hafnium zirconate (Pc), (010)-oriented surface, d_slab = 10.1 Å by GGA-PBEsol → ionization potential 7.09 eV
AlScCu2O4 (P2/m), Cd replacing Cu (Cd(Cu)) (4-fold site), x_Cd = 12.5% by GGA-PBEsol → unit-cell parameter a 5.280 Å, b-axis length 3.017 Å, c-axis length 6.035 Å, avg. dopant–NN distance (2 neighbors) 2.111 Å, relative variation of the volume per atom 1.751 %
Sn3SiO8 (C2/m) by MACE-MPA-0+D3(BJ) (machine-learned potential) → cell volume per atom 11.1 Å3/atom
VNbW2O8 (Cmm2) by AM05 (remark: doubtful) → cell volume per atom 10.9 Å3/atom
C40 niobium disilicide, vanadium replacing Nb, x_V = 16.7% by GGA-PBEsol → average DOS within approximately ±0.4 eV of the Fermi level 0.344 states/eV per atom
BiCuSeO (P4/nmm), (100) surface, 7.9 Å film by PBE+D3 → ionization potential 4.34 eV
GaAlIn4N6 (Cm) by GGA-PBE → K_0 138 GPa
Mg2CdC3N6 (C2/m) by GGA-PBEsol → cell volume per atom 11.5 Å3/atom
HfZrSnSe6 (P312), sheet, 1 layer by optB88-vdW (remark: doubtful: the gap is so narrow that the bands may be crossed or inverted) → calculated E_g 0.14 eV
AlIn3O6 (R3) by PBE0@PBE → calculated largest energy gap near the Fermi level 3.759 eV, calculated gap between the highest occupied and lowest unoccupied levels 3.759 eV
Cu2GaAlO4 (C2/m), (010) surface, 5.9 Å film by MACE-MPA-0 (machine-learned potential) → surface energy 0.97 J/m^2
delafossite YCuO2 (R-3m), Mg substituting for Cu, 1 in 7 by GGA-PBEsol → unit-cell parameter a 3.502 Å, c-axis length 17.09 Å, avg. dopant–NN distance (2 neighbors) 1.921 Å, relative variation of the volume per atom 0.486 %
Si2COS (Cc) by LDA (remark: doubtful) → directionally averaged hole effective mass (harmonic mean) 2.049 m_e
GaTlSeTe (R3m), isolated sheet, 1 monolayer by PBE+D3(BJ) → average DOS within approximately ±0.2 eV of the Fermi level 0.083 states/eV per atom
ε-Sn2Au, (100)-oriented surface, d_slab = 10.4 Å by GGA-PBEsol → mean nearest-neighbour distance 2.779 Å, slab thickness between the outermost nuclei 8.877 Å, smallest interatomic separation 2.744 Å
zirconium chloronitride (R-3m) by SevenNet-l3i5+D3(BJ) (machine-learned potential) → cell volume per atom 17.4 Å3/atom [lab value: volume 17.29 Å³/atom (diffraction)]
Sn2S3Se (P3m1), Al substituting for Sn (next to 3 S and 3 Se), 12.5% Al by r²SCAN → calculated largest energy gap near the Fermi level 0.774 eV, calculated gap between the highest occupied and lowest unoccupied levels 0.000 eV
AgCo (P-6m2), (11-20)-oriented surface, d_slab = 8.1 Å by GGA-PBE → average DOS within approximately ±0.2 eV of the Fermi level 1.124 states/eV per atom, electron spin polarization in an energy window around E_F -66.37 %, maximum spin magnetic moment on a single atom 1.875 μB
VTa4 (Fmmm) by MACE-MPA-0 (machine-learned potential) → E_f 0.03 eV per atom
elemental tin (P6_3/mmc) by GGA-PBE (remark: doubtful) → average DOS within approximately ±0.2 eV of the Fermi level 0.052 states/eV per atom
GST225 (Cm), (010)-oriented surface, d_slab = 6.0 Å by GGA-PBEsol → electron affinity χ 3.87 eV
Ga2S3 (Imm2), (100) surface, 12.6 Å film by r²SCAN → electron affinity χ 3.95 eV
hexagonal GST147, neutral Te-on-Sb antisite (Te(Sb)) (site 2 of 2), 36 atoms per supercell, pure elements as reference by optB88-vdW (remark: doubtful: it includes the strain energy of another functional's geometry) → defect formation energy 1.09 eV
MoW4 (C2/m), (100)-oriented surface, d_slab = 6.4 Å by GGA-PBEsol → workfunction 4.48 eV
Pd3Ca2Ge (R-3m), Zr replacing Ca (Zr(Ca)), x_Zr = 12.5% by r²SCAN → unit-cell parameter a 5.582 Å, c-axis length 12.35 Å, avg. dopant–NN distance (16 neighbors) 3.163 Å, relative variation of the volume per atom -1.268 %
Ga2TeSe (R3m) by HSE06@PBE → calculated E_g 0.74 eV [lab value: GaTe0.5Se0.5 (alloy, monoclinic, C2/m): band gap 1.8 eV (nanostructure, photoluminescence)]
Li2ClBr (P3m1), neutral missing Cl atom (V(Cl)), 36 atoms per supercell, pure elements as reference by GGA-PBEsol → defect formation energy 4.65 eV
ScGaO3 (C2/m), (100)-oriented surface, d_slab = 12.7 Å by GGA-PBE → ionization potential 6.49 eV
Sn3SeTe2 (P-3m1), Cl replacing Se (Cl(Se)), on 1 of 4 sublattice sites by GGA-PBEsol → unit-cell parameter a 4.392 Å, c-axis length 10.61 Å, avg. dopant–NN distance (6 neighbors) 3.054 Å, relative variation of the volume per atom 1.097 %
ZnMgSe2 (P6_3mc) by GGA-PBE → static dielectric constant κ 9.1
diarsenic triselenide, isolated sheet by LDA (remark: doubtful: it relaxed to a cell whose proportions differ from the given one's by over 8%) → electron affinity χ 3.80 eV
Ta3ZrHf2N6 (P-62m), (10-10)-oriented surface, d_slab = 9.2 Å by GGA-PBE → mean nearest-neighbour distance 2.139 Å, slab thickness between the outermost nuclei 7.652 Å, smallest interatomic separation 2.017 Å